{"compound": "AlB2-type zirconium boride", "method": "DFT (PBEsol)", "V/N [Å³ per atom]": 10.1, "lab value": "volume 10.18 Å³/atom (diffraction)"}
{"compound": "SnSi7", "space_group": "P-4m2", "method": "DFT-LDA", "V/N [Å³ per atom]": 21.1}
{"compound": "rock-salt InN", "space_group": "Fm-3m", "method": "PET-OMAD-S (machine-learned potential)", "V/N [Å³ per atom]": 12.6, "lab value": "InN (P63mc): volume 15.39 Å³/atom (diffraction)"}
{"compound": "wurtzite ZnO", "space_group": "P63mc", "method": "optB88-vdW", "V/N [Å³ per atom]": 12.2, "lab value": "volume 11.90 Å³/atom (298 K, diffraction)"}
{"compound": "tetragonal PtAu", "space_group": "No. 123", "method": "PET-OMAD-S (machine-learned potential)", "V/N [Å³ per atom]": 15.9}
{"compound": "rhombohedral MgB2SnO6", "space_group": "No. 148", "method": "DFT (PBE)", "V/N [Å³ per atom]": 9.9, "lab value": "volume 9.55 Å³/atom (diffraction)"}
{"compound": "CaGe2", "space_group": "I4/mmm", "method": "DFT (PBEsol)", "V/N [Å³ per atom]": 23.4}
{"compound": "tetragonal NiCuAl", "space_group": "No. 107", "method": "PW91", "V/N [Å³ per atom]": 12.2}
{"compound": "cubic LiCo2Ge", "space_group": "No. 225", "method": "DFT (PBEsol)", "V/N [Å³ per atom]": 10.5, "lab value": "volume 11.41 Å³/atom (diffraction)"}
{"compound": "tetragonal HfTaNb2C4", "space_group": "No. 123", "method": "MACE-MPA-0 (machine-learned potential)", "V/N [Å³ per atom]": 11.6}
{"compound": "GaBAsSb", "space_group": "R3m", "method": "MACE-MPA-0 (machine-learned potential)", "V/N [Å³ per atom]": 21.0}
{"compound": "Ir2CuAl", "space_group": "P3m1", "method": "PET-OMat-S (machine-learned potential)", "V/N [Å³ per atom]": 13.9}
{"compound": "cubic Laves phase LaPt2", "method": "DFT (PBEsol)", "V/N [Å³ per atom]": 19.4, "lab value": "volume 19.58 Å³/atom (diffraction)"}
{"compound": "B2 nickel monoaluminide", "space_group": "No. 221", "system": "at 2.5 gigapascals", "method": "r2SCAN meta-GGA", "V/N [Å³ per atom]": 11.6, "lab value": "NiAl (Pm-3m) at ambient pressure: volume 11.96 Å³/atom (diffraction)"}
{"compound": "CdZn2Te3", "space_group": "I-4m2", "method": "DFT (PBEsol)", "V/N [Å³ per atom]": 29.9}
{"compound": "rhombohedral KInS2", "space_group": "No. 166", "method": "DFT (PBEsol)", "V/N [Å³ per atom]": 23.5, "lab value": "KInS2 (C2/c): volume 27.91 Å³/atom (diffraction)"}